* CoFe2Y (space group R-3m, no. 166): PBE length of lattice vector a 5.094 Å, unit-cell edge length c 24.39 Å
* AlGaO3 (space group R3c, no. 161), at p = 5 GPa: PBEsol length of lattice vector a 4.857 Å, unit-cell edge length c 13.09 Å, D_calc 5.391 g cm⁻³, nearest-neighbor distance averaged over all atoms 1.871 Å, minimum first-shell coordination distance d_min of Ga 1.903 Å, maximum distance from Ga to its first-shell neighbors 2.078 Å
* MoPtSe4 (space group P2/m, no. 10): r²SCAN+rVV10 length of lattice vector a 5.580 Å, cell length b 3.550 Å, unit-cell edge length c 6.506 Å, D_calc 7.821 g cm⁻³, nearest-neighbor distance averaged over all atoms 2.531 Å, lattice parameter β (conventional cell) 91.04 °
* BN (space group Fmm2, no. 42), uniaxial strain ε = +1.2% along [100]: rev-vdW-DF2 length of lattice vector a 2.543 Å, cell length b 6.545 Å, unit-cell edge length c 4.333 Å, D_calc 2.286 g cm⁻³, nearest-neighbor distance averaged over all atoms 1.449 Å, minimum first-shell coordination distance d_min of N 1.449 Å; vs experiment: unstrained BN (amorphous): density 2.28 g/cm³
* cubic ZrO2, at p = 9 GPa: PBEsol length of lattice vector a 5.012 Å, D_calc 6.502 g cm⁻³, nearest-neighbor distance averaged over all atoms 2.170 Å, minimum first-shell coordination distance d_min of Zr 2.170 Å, maximum distance from Zr to its first-shell neighbors 2.170 Å, change in cell volume -3.245 %; vs experiment: ZrO2 (cubic, Fm-3m) at ambient pressure: a = 5.09 Å (high-temperature phase), density 6.09 g/cm³ (approximate)
* VNb2TaO10 (space group Pm, no. 6), uniaxial strain ε = +2% along [010]: r2SCAN length of lattice vector a 3.944 Å, cell length b 3.846 Å, unit-cell edge length c 12.55 Å, D_calc 5.041 g cm⁻³, nearest-neighbor distance averaged over all atoms 1.831 Å, minimum first-shell coordination distance d_min of V 1.600 Å
* Cd6SeSTe4 (space group P3, no. 143): r2SCAN length of lattice vector a 7.799 Å, unit-cell edge length c 7.375 Å, D_calc 5.538 g cm⁻³, nearest-neighbor distance averaged over all atoms 2.688 Å, minimum first-shell coordination distance d_min of S 2.555 Å, maximum distance from S to its first-shell neighbors 2.595 Å
* Ti3ZrSi2Ge2 (space group Pm, no. 6): r2SCAN length of lattice vector a 5.144 Å, cell length b 3.679 Å, unit-cell edge length c 7.277 Å, D_calc 5.616 g cm⁻³, nearest-neighbor distance averaged over all atoms 2.549 Å, lattice parameter β (conventional cell) 110.5 °
* PbC (space group R-3m, no. 166): LDA length of lattice vector a 3.536 Å, unit-cell edge length c 22.44 Å, D_calc 8.988 g cm⁻³, nearest-neighbor distance averaged over all atoms 1.879 Å, minimum distance from Pb to any other atom 2.454 Å
* Ti3TaSi4 (space group Pmmm, no. 47), uniaxial strain ε = -1% along [001]: PBEsol length of lattice vector a 3.571 Å, cell length b 4.334 Å, unit-cell edge length c 7.482 Å, D_calc 6.266 g cm⁻³, nearest-neighbor distance averaged over all atoms 2.578 Å, minimum first-shell coordination distance d_min of Si 2.558 Å
* VTaN2 (space group P-6, no. 174): PBEsol length of lattice vector a 5.035 Å, unit-cell edge length c 5.628 Å, D_calc 10.48 g cm⁻³, nearest-neighbor distance averaged over all atoms 1.973 Å, minimum first-shell coordination distance d_min of V 1.902 Å, maximum distance from V to its first-shell neighbors 2.086 Å
* WMnO4 (space group P2/c, no. 13), +4.5% (100) biaxial strain: PBEsol length of lattice vector a 4.543 Å, cell length b 5.979 Å, unit-cell edge length c 5.200 Å, D_calc 7.121 g cm⁻³, nearest-neighbor distance averaged over all atoms 1.901 Å, minimum first-shell coordination distance d_min of W 1.808 Å; vs experiment: WMnO4 (P2/c): a = 4.83, b = 5.76, c = 4.994 Å (X-ray diffraction, on the paper's own axes); unstrained WMnO4 (huebnerite, P2/c): density 7.2 g/cm³ (mineral, from specific gravity)